Computed values

Task: estimate the r²SCANh result for wurtzite SiGe.
Answer: calculated bandgap 1.1 eV
In experiments on Si0.5Ge0.5 (alloy, amorphous), the optical gap is 1.43 eV (film, hydrogenated a-Si,Ge:H, about 50 at.% Ge, magnetron sputtered, Tauc plot).

Q: What does r2SCAN give for ScTe (P6$_3$/mmc) ((0001) in-plane biaxial strain of +0.8%)?
A: The calculated bandgap is 0.0 eV.

Task: estimate the PBEsol result for PtSn (P213) (on the lattice of RhSn).
Answer: calculated bandgap 0.0 eV
When unstrained PtSn (B8_1, P63/mmc) is measured, the band gap is 0 eV (a metal, no gap).

Task: estimate the HSE06 result for Hf4Au4In3Ga (P-43m).
Answer: calculated bandgap 0.6 eV

Q: What does rev-vdW-DF2 give for PdTe$_2$ (Pnnm)?
A: The calculated bandgap is 0.0 eV.
Experimentally, PdTe2 (P-3m1) has a band gap of 0 eV (a metal, no gap).

Q: What does PBEsol give for Ca$_2$Sn$_2$SiP (P4mm) (with the lattice vectors of Ca$_2$Sn$_2$AsP)?
A: The calculated bandgap is 0.0 eV.

Task: estimate the HISS result for CdMg$_3$ZnS$_2$Te$_3$ (Cm) (-2.4% biaxial strain in (001), no Poisson relaxation).
Answer: calculated bandgap 2.6 eV

Task: estimate the r2SCAN result for AgCd$_2$GaS$_4$ (I$\bar{4}$2m).
Answer: calculated bandgap 1.5 eV
When AgCd2GaS4 (Pmn21) is measured, the band gap is 2.28 eV (single crystal, 297 K, optical absorption edge).

Task: estimate the HSE06 result for TlAsF4 (C2).
Answer: calculated bandgap 5.7 eV

Q: What does HSE06 give for YZrIn (P63/mmc) (on the lattice of ScZrIn)?
A: The calculated bandgap is 0.0 eV.

Task: estimate the r²SCAN+D3(BJ)-ATM result for Si$_2$CN$_4$ (Aea2) (under +0.75% shear between [001] and [100]).
Answer: calculated bandgap 5.0 eV

Q: What does SCAN give for TiAg$_3$S$_4$ (P$\bar{4}$3m) (with the lattice vectors of TiAg$_3$Se$_4$)?
A: The calculated bandgap is 0.0 eV.

Task: estimate the r²SCAN+D4 result for SrThCl$_6$ (R$\bar{3}$) (under +1.5% shear between [11$\bar{2}$0] and [0001]).
Answer: calculated bandgap 5.2 eV

Task: estimate the DD-RSH-CAM result for Ac$_2$Se$_2$Te (P$\bar{3}$m1).
Answer: calculated bandgap 2.9 eV

Q: What does r²SCAN+D3(BJ) give for β-BeO?
A: The calculated bandgap is 8.2 eV.
In the lab, BeO (wurtzite, P63mc) shows a band gap of 10.6 eV.

Q: What does HSE06 give for AgSi (Immm)?
A: The calculated bandgap is 0.0 eV.

Task: estimate the SCAN result for Y$_3$GaO$_6$ (Cmc2$_1$) (under an applied pressure of 12 GPa).
Answer: calculated bandgap 4.5 eV
Experimentally, Y3GaO6 (Cmc21) at ambient pressure has a band gap of 5.49 eV (powder, UV-visible absorption).

Task: estimate the GW (G₀W₀@PBEsol) result for YN (P6$_3$/mmc) (under +3% shear between [1$\bar{1}$00] and [11$\bar{2}$0]).
Answer: calculated bandgap 1.6 eV
In experiments on unstrained YN (Fm-3m), the band gap is 1.5 eV.

Task: estimate the HSE06 result for Al$_2$AuZn$_3$ (R$\bar{3}$m).
Answer: calculated bandgap 0.0 eV

Task: estimate the HSE06 result for cubic CaZrF$_6$ ((001) in-plane biaxial strain of +0.8%).
Answer: calculated bandgap 9.2 eV

Task: estimate the HSE06 result for Mg3ZnO4 (Pm-3m) (-1.5% uniaxial strain along [111]).
Answer: calculated bandgap 4.2 eV

Q: What does HSE06 give for Cd$_2$ZrN$_2$ (P$\bar{3}$m1)?
A: The calculated bandgap is 0.0 eV.

Task: estimate the HSE06 result for Au$_3$TaTe$_4$ (P$\bar{4}$3m) (with the lattice vectors of Ag$_3$TaTe$_4$).
Answer: calculated bandgap 1.6 eV

Task: estimate the HLE16 result for Na$_2$CaO$_2$ (P$\bar{3}$m1).
Answer: calculated bandgap 4.7 eV